First-principles data

1. chalcopyrite magnesium silicon arsenide: DFT-LDA volume per atom 22.8 Å³/atom
2. Li₄SrP₂ (R3̄m): PET-OMAD-S (machine-learned potential) volume per atom 17.3 Å³/atom
3. nickel(II) oxide (P3m1): rigid-ion Morse (force field) volume per atom 11.9 Å³/atom [lab value: NiO (Fm-3m): volume = 9.11 Å³/atom (diffraction)]
4. Nb₅Re (P4/mmm): r2SCAN+rVV10 volume per atom 17.2 Å³/atom
5. LaYMn₂Co₂P₄ (C222): DFT-LDA volume per atom 14.2 Å³/atom
6. Cs₂TiBr₄Cl₂ (I4/mmm): PET-OMat-S (machine-learned potential) volume per atom 36.3 Å³/atom
7. RbBiCl₃F (Cm): AM05 volume per atom 30.9 Å³/atom
8. Ga₆AlSb₇ (R3m): DFT (PBEsol) volume per atom 28.6 Å³/atom
9. calcium telluride (P6₃/mmc): PET-OMAD-S (machine-learned potential) volume per atom 38.6 Å³/atom [lab value: CaTe (Fm-3m): volume = 31.93 Å³/atom (diffraction)]
10. MgHfPd (P4/nmm): BEEF-vdW volume per atom 18.9 Å³/atom
11. Sc2HfIr2 (P-3m1): HSE06 hybrid DFT volume per atom 19.7 Å³/atom
12. MgCdZnTe3 (P63mc): DFT (PBEsol) volume per atom 31.8 Å³/atom
13. Cu₄Sn (I4/m), -0.8% biaxial strain in the (001) plane: PET-MAD-S 1.6 (machine-learned potential) volume per atom 13.5 Å³/atom
14. Tl₃In₂Cl₂Br₃ (Cm), +1.2% biaxial strain in the (001) plane: r2SCAN meta-GGA volume per atom 35.5 Å³/atom
15. Ga4Al3P3Sb4 (R3m): r2SCAN meta-GGA volume per atom 25.2 Å³/atom
16. LuMn₂Sb₂ (P3̄m1): MACE-MPA-0 (machine-learned potential) volume per atom 23.1 Å³/atom
17. Sr₂PdPtCd₆ (Amm2): PET-OMAD-S (machine-learned potential) volume per atom 23.9 Å³/atom
18. ordered Cd₀.₅Hg₀.₅S (R3m), at 3 GPa: r2SCAN+D3(BJ)-ATM volume per atom 24.3 Å³/atom
19. In2GaAsSb2 (P-4m2), at 8 GPa: r2SCAN meta-GGA volume per atom 27.3 Å³/atom
20. ordered SnS₀.₂₅Te₀.₇₅ (R3̄m), +1% uniaxial strain along [11-20]: r2SCAN meta-GGA volume per atom 30.3 Å³/atom
21. Sr₂ScNbO₆ (Fm3̄m): HSE06 hybrid DFT volume per atom 13.2 Å³/atom
22. ordered Zr₀.₇₅Ti₀.₂₅Si (Pm): DFT (PBEsol) volume per atom 16.6 Å³/atom
23. NiCo₂Al₃ (P4/mmm): HSE12s volume per atom 11.2 Å³/atom
24. YHBr₂ (P6₃/mmc): HSE06+D3 volume per atom 22.6 Å³/atom